Simulation summary

With AM05, we obtain for RuOs3GeSn3 [P1] an E_f of 0.21 eV atom⁻¹.
Calculations on a N substitutional in a sheet of C (under +1.5% of biaxial strain in its plane, 12.5% N) with DFT (PBEsol) yield a thickness between the outermost atoms of 0.000 angstrom, an average distance from the impurity site to the 3 nearest atoms of 1.442 angstrom and a relative variation of the area per atom of 0.000 %.
With DFT (PBEsol), we obtain for Hf2GeSiO8 [I-4m2] an a-axis lattice constant of 6.610 angstrom and a c of 6.098 angstrom.
Calculations on the (010) surface of GaAl2As3 [Imm2] (12.1 Å film) with PET-OMat-S (machine-learned potential) yield an E_surf of 0.72 J m⁻².
With RPBE, we obtain for the (110) surface plane of FeRu [P4/mmm] (9.1 Å film) (remark: doubtful: it includes the strain energy of another functional's geometry) an E_surf of 2.72 J m⁻².
With DFT (PBEsol), we obtain for the (11-20) surface plane of Hf2P2S [P-3m1] (7.5 Å film) a calculated E_gap of 0.00 eV.
With DFT (PBEsol), we obtain for a Ge-on-Sn substitution in AgCu2Sn [P-6m2] (1 in 8) a DOS near E_F (about ±0.4 eV) of 0.414 states/eV per atom.
Calculations on the (11-20) surface plane of TiSiC2 [P3m1] (4.9 Å film) with DFT (PBEsol) yield an E_surf of 2.23 J m⁻².
Calculations on the (001) surface plane of Zr2TaC2N [I4/mmm] (13.7 Å film) with DFT (PBEsol) yield a DOS near E_F (about ±0.2 eV) of 0.341 states/eV per atom.
With DFT (PBE), we obtain for PdNiGaAl [P4mm] (remark: doubtful: it includes the strain energy of another functional's geometry) an E_f of -0.57 eV atom⁻¹.
With MACE-MPA-0 (machine-learned potential), we obtain for Zn4SiGe3N8 [P1] a volume per atom of 11.5 Å³/atom.
With PBE+D3(BJ), we obtain for a 2D slab of InSe [R3m] (2 layers) a calculated E_gap of 1.08 eV. As measured, InSe (layered, R3m) has an optical gap of 1.73 eV (few layers, 3 layers, 8 K, photoluminescence).